Cd2TiSe2S2 in Fmm2 by HSE => computed minimum direct band gap 2.614 eV
CsKScBiS4 in P2/m by r2SCAN+D3(BJ) => computed minimum direct band gap 2.197 eV
Mg3Zn4S5Se2 in R3m by HSEsol => computed minimum direct band gap 2.907 eV
wurtzite GaP, +3% biaxial strain in the (11-20) plane by r²SCAN => computed minimum direct band gap 1.616 eV; vs expt.: GaP (P63mc): band gap = 2.19 eV (nanostructure, film, 10 K, photoluminescence excitation)
Zr2SnSSe5 in P3m1 by DSH => computed minimum direct band gap 1.881 eV
KRhSe2 in R3m, +3% biaxial strain in the (0001) plane, other dimensions held by HSE12 => computed minimum direct band gap 2.071 eV, strain energy per atom 20.31 meV per atom, average in-plane stress (σxx + σyy)/2 (tensile > 0) 4.476 GPa
Rb2KNbO4 in I-42m by HSE => computed minimum direct band gap 4.812 eV, mh* (harmonic average over directions) 3.119 m₀, Voigt–Reuss–Hill shear modulus 9.68 GPa, Young's modulus (Voigt–Reuss–Hill average) 26.27 GPa, C11 38.99 GPa, C12 22.76 GPa
InGa5AlAs7 in R3m by r2SCAN0+SOC => computed minimum direct band gap 1.912 eV
AgInSnTe3Se in P1 by HSE => computed minimum direct band gap 1.386 eV
FrTl2NbS4 in I-42m, -0.8% uniaxial strain along [110] by r2SCANh => computed minimum direct band gap 3.417 eV
SrPtO3 in P6_3mc by DD-PBE0 => computed minimum direct band gap 4.426 eV
Al2NP in P-4m2 by r²SCAN => computed minimum direct band gap 2.156 eV
Zn6SSe4Te in P3m1 by HSE => computed minimum direct band gap 1.412 eV
CaTe in P6_3/mmc, at 1.5 GPa, started as wurtzite by r2SCAN+rVV10 => computed minimum direct band gap 2.831 eV
Rb2Ag2SeTe in P-6m2 by r2SCAN+D3(BJ) => computed minimum direct band gap 0.230 eV
ZnMoN2 in P6_3/mmc, +0.75% biaxial strain in the (10-10) plane by HSE12s => computed minimum direct band gap 2.325 eV
chalcopyrite CuGaSe2 in I-42d, +0.75% biaxial strain in the (110) plane by r²SCAN => computed minimum direct band gap 0.526 eV; vs expt.: unstrained CuGaSe2 (chalcopyrite, I-42d): band gap = 1.7 eV
CdBeZn2S4 in P3m1, on the lattice of MgBeZn2S4 by r²SCAN => computed minimum direct band gap 2.503 eV
BeHg2Zn2Se5 in I-4m2, +2.4% uniaxial strain along [100], other dimensions held by TASK => computed minimum direct band gap 1.358 eV
RbNaCdSnCl6 in R3 by HSE => computed minimum direct band gap 3.749 eV
LuMgNO in P4/mmm, +1% biaxial strain in the (110) plane by HSE => computed minimum direct band gap 2.090 eV
rhombohedral BN, at 1.5 GPa by HSE => computed minimum direct band gap 6.138 eV; vs expt.: BN (hexagonal (layered), P63/mmc): smallest direct gap = 6.42 eV (film, 300 K, photocurrent excitation spectroscopy)
Cd5Se3Te2 in R3m by PBEsol+D3(BJ) (remark: doubtful: the gap is so narrow that the bands may be crossed or inverted) => computed minimum direct band gap 0.045 eV; vs expt.: CdSe0.6Te0.4 (hexagonal, P63mc): band gap = 1.55 eV (film, optical absorption)
Si in C2/m, +2% uniaxial strain along [100], other dimensions held by HSE => computed minimum direct band gap 1.239 eV; vs expt.: unstrained Si (Fd-3m): smallest direct gap = 3.5 eV (single crystal, approximate)
MgSn2P2 in Cmc2_1 by vdW-DF3-opt2 (remark: doubtful: the gap is so narrow that the bands may be crossed or inverted) => computed minimum direct band gap 0.415 eV
RuO4 in C2/c, at 3 GPa by HSE06+D3 => computed minimum direct band gap 3.735 eV
Ba2LaNbO6 in R-3, +1.6% biaxial strain in the (0001) plane, other dimensions held by HISS+SOC => computed minimum direct band gap 5.339 eV
monoclinic Ga2S3 in Cc, -1.2% biaxial strain in the (001) plane by DD-RSH-CAM => computed minimum direct band gap 3.526 eV; vs expt.: unstrained Ga2S3 (monoclinic, Cc): band gap = 3.05 eV (single crystal, 300 K, thermoreflectance)
Ba2ZrGeO6 in P4/mmm, on the lattice of Ba2ZrSnO6 by HSE => computed minimum direct band gap 3.044 eV
Al8PAs7 in R3m by PBE0 => computed minimum direct band gap 3.519 eV
LaAsS2 in P1, on the lattice of ScAsS2 by HISS => computed minimum direct band gap 0.354 eV
N2H8AtCl in F-43m, at 6 GPa by HSE => computed minimum direct band gap 5.450 eV